First-principles data

Calculations on T′-phase CuLa₂O₄ (uniaxial [100] strain of +1.5%, laterally clamped) with GGA-PBEsol yield a theoretical band-gap energy of 0.0 eV.
With GGA-PBE, we obtain for Al₇P₂As₅ (R3m) (under biaxial strain of -0.5% in the (0001) plane) (remark: doubtful) an electron effective mass of 0.33 m0.
Calculations on ordered Zn₀.₅Cd₀.₅Ga₂Se₄ (C2) with r2SCAN+rVV10 yield an electron effective mass of 0.16 m0.
With CHGNet 0.3.0 (machine-learned potential), we obtain for FeCoPt (Imm2) (+1% uniaxial strain along [010]) (remark: doubtful: it relaxed to a cell whose proportions differ from the given one's by over 8%) an atomic volume of 13 A^3/atom.
Calculations on perovskite CrYO₃ (under biaxial strain of -0.5% in the (001) plane) with GGA-PBE (remark: not the ground state) yield a first-shell Y bond distance (max.) of 2.666 Å and an out-of-plane strain normal to (001) of 0.461 %.
With PET-MAD-S 1.6 (machine-learned potential), we obtain for ordered Sn₀.₅Ge₂.₅N₄ (Pm) (under biaxial strain of -3.6% in the (001) plane) an energy relative to the unstrained structure of 31.53 meV per atom and an average of the two in-plane principal stresses (tension taken as positive) of -11.30 GPa.
Calculations on HfZrS4 (C2/m) (C2/m order with 67% unlike pairs) with r2SCAN+rVV10 (remark: doubtful: it includes the strain energy of another functional's geometry) yield an energy per atom referenced to the C2/m-ordered phase with 33% unlike pairs of 0.353 meV per atom.
With SevenNet-0 (machine-learned potential), we obtain for ZnGe₂O₅ (P-1) a ΔHf of -1.6 eV/atom.
With GGA-PBEsol, we obtain for Co₄VTa (F-43m) (uniaxial strain ∥ [001]: -1.2%) a mean density of states in a window of roughly ±0.2 eV centred on EF of 1.749 states/eV per atom, a spin polarization near EF of -2.15 %, a maximum spin magnetic moment on a single atom of 0.131 μ_B, an energy relative to the unstrained structure of 1.478 meV per atom and a uniaxial stress σ (positive in tension) of -3.421 GPa.
With GW (G0W0 from PBE), we obtain for CaLiP (P-62m) (under biaxial strain of +1% in the (0001) plane) a theoretical Eg (direct) of 2.540 eV.
With GGA-PBEsol, we obtain for GaLiS₂ (P3m1) an elastic stiffness c44 of 11.24 GPa, an isotropic Poisson ratio (VRH) of 0.325, a longitudinal wave velocity of the polycrystalline aggregate of 4.756 km s⁻¹, a transverse sound velocity vt of the polycrystalline aggregate of 2.420 km s⁻¹ and a Debye temperature (elastic) of 297.2 K.
Calculations on InK₃Cl₆ (Fm-3m) (pressure: 3 GPa) with LAK (remark: doubtful) yield an orientationally averaged effective hole mass (harmonic average) of 1.812 m0.
In experiments on unstrained LiBaB3S6 (Cc), the volume is 22.00 Å³/atom (diffraction). Calculations on LiBaB3S6 (Cc) (+3% biaxial strain in the (001) plane) with GGA-PBE yield an atomic volume of 24 A^3/atom.
Calculations on ordered InTe₀.₅Se₀.₅ (R3m) with DFT-LDA yield a ΔHf of -0.4 eV/atom.
Calculations on HfGeN₂ (P4/mmm) with PET-OMAD-S (machine-learned potential) yield a compression modulus of 214 GPa.
With r2SCAN meta-GGA, we obtain for RhNi2Cu2Al5 (Cm) (+4.5% shear strain between [001] and [010]) a mean density of states in a window of roughly ±0.2 eV centred on EF of 0.350 states/eV per atom, an energy relative to the unstrained structure of 5.985 meV per atom and a shear stress component of 3.104 GPa.